Simulation summary

Within HSE06, KHoTe2 [R-3m] (remark: 4f levels left out) is found to have a theoretical minimum direct energy gap of 3.05 eV and a theoretical SOC-corrected band gap of 1.66 eV.

B1 HfN was studied in LDA, where its formation energy per atom equals -2.11 eV atom⁻¹. In experiments on HfN (Fm-3m), the formation enthalpy is -369.3 kJ/mol (298 K).

Within r2SCAN, CaPt3Ge [P4/nmm, no. 129] is found to have a net spin moment of 0.00 Bohr magnetons per atom.

Within r2SCAN, Ti5Ir [Cmmm, no. 65] is found to have a volumetric mass density of 7.36 g cm⁻³, an energy above the convex hull of competing phases of 51 meV atom⁻¹, an E_coh per atom of 5.45 eV atom⁻¹ and a D(EF) of 0.84 per eV per atom.

CePt2Si2 [P4/nmm, no. 129] was studied in r2SCAN, where its maximum local magnetic moment equals 0.86 μB, its magnetization equals 0.00 T, its magnitude of the spin polarisation of the Fermi-level density of states equals 0.00 % and its lowest energy among non-FM spin configurations, referenced to FM equals -17 meV per magnetic atom.

Within r²SCAN+rVV10, the (110) surface of TlSeS2 [P1] is found to have a surface energy γ of 0.21 J/m^2.

Within r2SCAN, LiMn2Al8 [Cm, no. 8] is found to have a net spin moment of 0.00 Bohr magnetons per atom.

Within r2SCAN, Nb2Mn3Co(21-30) [P63/mmc, no. 194] is found to have a work function φ of 3.90 eV.

Within r²SCAN+rVV10, TiSn(BO3)2 [R-3, no. 148] is found to have a mean atomic volume of 11.0 Å³ per atom.

Within r2SCAN, Ag is found to have a volumetric mass density of 10.36 g cm⁻³, an energy above the convex hull of competing phases of 2 meV atom⁻¹, an E_coh per atom of 2.87 eV atom⁻¹ and a D(EF) of 0.26 per eV per atom. In the lab, it shows a density of 10.5 g/cm³ (bulk) and a cohesive energy of 2.97 eV per atom (fcc).

L-Mg2NF was studied in HSE06, where its theoretical band gap equals 3.63 eV.

The (111) surface of Mo2BC [Cmcm] was studied in r2SCAN, where its work function φ equals 4.48 eV.

Within harmonic phonons (r²SCAN+rVV10, with PBEsol+U's Born charges), BaAg2MnV2O8 [P-3, no. 147] is found to have a lowest Γ-point optical phonon frequency (r2SCAN, negative if imaginary) of 43 cm-1, a r2SCAN frequency of the highest-lying Γ phonon before the LO-TO correction of 878 cm-1, a lowest cell-doubling phonon frequency (r2SCAN, negative if imaginary) of -15 cm-1, a frequency of the leading phonon instability in r²SCAN (negative, 0 if no mode is unstable) of -15 cm-1 and a max. phonon freq. (r2SCAN) of 929 cm-1.

Zr8O3N [C2/m, no. 12] was studied in r2SCAN, where its surface energy for the energetically favored orientation and termination equals 1.58 J/m^2 and its work function Φ for the most stable facet and termination equals 3.43 eV.

The (010) surface of CdGaSbS [Pca21] was studied in band alignment in G0W0 (on r²SCAN's bands), where its IP (G0W0) equals 5.66 eV and its EA (G0W0, most stable surface) equals 4.19 eV.

Within r2SCAN, LiCu2(111) [Fd-3m, no. 227] (remark: on (111), O next to Li, H to Cu) is found to have a r2SCAN H2O* dissociation barrier of 0.48 eV and a r2SCAN TS energy for H2O dissociation relative to the gas-phase molecule and clean surface of -0.271 eV.

MgGa2SnN4 [Pc, no. 7] was studied in r2SCAN, where its shear modulus μ equals 86 GPa and its elastic modulus equals 220 GPa.

Gd2CF2 [P-3m1] was studied in r2SCAN, where its net spin moment equals 0.00 Bohr magnetons per atom.

MgPd6In [I4mm] was studied in r2SCAN, where its volumetric mass density equals 10.35 g cm⁻³, its energy above the convex hull of competing phases equals 6 meV atom⁻¹, its E_coh per atom equals 4.07 eV atom⁻¹ and its D(EF) equals 0.76 per eV per atom.

Within HSE06, hübnerite (MnWO4) is found to have a theoretical minimum direct energy gap of 3.18 eV.

Al2CS [Pna21, no. 33] was studied in r2SCAN, where its volumetric mass density equals 2.67 g cm⁻³, its energy above the convex hull of competing phases equals -34 meV atom⁻¹ and its E_coh per atom equals 5.17 eV atom⁻¹.

Na6MgO4 [P63mc, no. 186] was studied in r²SCAN+rVV10, where its mean atomic volume equals 12.9 Å³ per atom.

Sr24HoIr7O48 [P-1, no. 2] was studied in HSE06 (remark: 4f levels left out), where its theoretical band gap equals 0.00 eV.

Within r2SCAN, Y3Ni2In3 [P-62m, no. 189] is found to have a formation energy per atom of -0.54 eV atom⁻¹.

Within r²SCANh, BaNb2O6 [Pmma, no. 51] is found to have a mean atomic volume of 14.0 Å³ per atom. In the lab, BaNb2O6 (P21/c) shows a volume of 13.86 Å³/atom (diffraction).

Within r²SCAN+U, Mg2TiO4 [Cmmm, no. 65] is found to have a volumetric mass density of 3.54 g cm⁻³ and an energy above the convex hull of competing phases of 81 meV atom⁻¹. As measured, Mg2TiO4 (Fd-3m) has a density of 3.52 g/cm³ (293 K).

Within r²SCAN+rVV10, Li3Ba2TaN4 [C2/c, no. 15] is found to have a theoretical band gap of 2.83 eV.

Within HSE06 with independent particles, MgAl2GeN4 [Pmn21, no. 31] (wavelength: 589) is found to have an α_HSE06(589 nm) of 0 per μm, a HSE06 high-frequency dielectric constant in the independent-particle approximation of 4.07 and a HSE06 Abbe number of 39.0.

NaCu6O8 [Fm-3m, no. 225] was studied in r2SCAN, where its formation energy per atom equals -0.75 eV atom⁻¹.

Within r2SCAN, CdZnGe2Sb4 [I-4] is found to have a K0 of 50 GPa.

Within r²SCAN, against HSE06's band edges, interstitial H in In4Sn3O12 [P-1] is found to have a defect formation energy of the +1 hydrogen interstitial at the valence band edge with respect to gaseous H2 of -1.98 eV.

Within the study of a molecule's splitting in DFT (r²SCAN, on a path from the gas that only a learned potential relaxed), the (10-11) surface of Sc6Mg3O [R-3m] (remark: on (10−11)) is found to have a kinetic barrier to dissociative adsorption of H2 gas with the r2SCAN meta-GGA of 0 eV.